{"formula": "monoclinic CdCl3", "sg": "No. 5", "xc": "DFT (PBEsol)", "heat of formation [eV/atom]": -0.81}
{"formula": "rhombohedral Na2AgTlCl6", "sg": "No. 146", "xc": "DFT-LDA", "heat of formation [eV/atom]": -1.25}
{"formula": "B3 beryllium selenide", "case": "-2.4% equibiaxial strain in (111)", "xc": "HSE06 hybrid DFT", "V/N [Å^3/atom]": 16.4}
{"formula": "cubic HfScTa4", "sg": "No. 216", "xc": "PET-OMat-S (machine-learned potential)", "V/N [Å^3/atom]": 20.3}
{"formula": "tetragonal CsNaMg2Sb2", "sg": "No. 99", "xc": "PET-OMat-S (machine-learned potential)", "remark": "without LO-TO splitting", "highest-frequency Γ mode without LO–TO splitting [1/cm]": 257}
{"formula": "trigonal Mg2H2O3", "sg": "No. 164", "xc": "DFT-LDA", "minimum optical phonon frequency ω_min at the Γ point (imaginary modes negative) [1/cm]": 146.1}
{"formula": "GaAlN2", "sg": "P3m1", "case": "at 3 GPa", "xc": "PET-OMAD-S (machine-learned potential)", "lattice thermal conductivity at room temperature, averaged over x, y and z [W/(m K)]": 172.8, "in-plane (⊥ c) lattice thermal conductivity at room temperature [W/(m K)]": 198.9, "c-axis phonon thermal conductivity κph at room temperature [W/(m K)]": 120.6, "isotropic average of the lattice thermal conductivity tensor at room temperature in the absence of isotopic disorder [W/(m K)]": 187.8}
{"formula": "tetragonal ScAlGe", "sg": "No. 139", "xc": "DFT-LDA", "near-Fermi-level density of states (DOS, window half-width ≈ 0.2 eV) [states/eV per atom]": 0.391}
{"formula": "monoclinic dicopper sulfide", "sg": "No. 12", "xc": "rVV10", "V/N [Å^3/atom]": 15.4, "experiment": "Cu2S (P43212): volume 15.02 Å³/atom (diffraction)"}
{"formula": "SrSnN2", "sg": "I-42d", "xc": "r2SCAN meta-GGA", "reciprocal of the direction-averaged inverse hole effective mass [m_0]": 0.739, "maximum phonon frequency at Γ (simulation cell) [1/cm]": 676.2}
{"formula": "L12 Pt3Pb", "sg": "Pm-3m", "xc": "optB88-vdW", "heat of formation [eV/atom]": -0.08}
{"formula": "hexagonal Sn2PbTe3", "sg": "No. 182", "xc": "DFT-LDA", "remark": "doubtful: it includes the strain energy of another functional's geometry", "heat of formation [eV/atom]": -0.22}
{"formula": "Al7P5Sb2", "sg": "R3m", "xc": "HISS", "calculated min. direct gap [eV]": 1.813, "reciprocal of the direction-averaged inverse hole effective mass [m_0]": 0.294}
{"formula": "HfCo3B", "sg": "Pm-3m", "xc": "MACE-MPA-0 (machine-learned potential)", "K0 [GPa]": 210}
{"formula": "orthorhombic HfZr2Ti3Nb3Pd3", "sg": "No. 35", "xc": "optB86b-vdW", "remark": "doubtful: it includes the strain energy of another functional's geometry", "alloy formation enthalpy from the P4mm parent compounds HfTiNbPd and ZrTiNbPd [meV per atom]": 0.314}
{"formula": "monoclinic ordered Ba0.2Sr0.8O", "sg": "No. 12", "xc": "r2SCAN meta-GGA", "remark": "without LO-TO splitting", "highest-frequency Γ mode without LO–TO splitting [1/cm]": 411}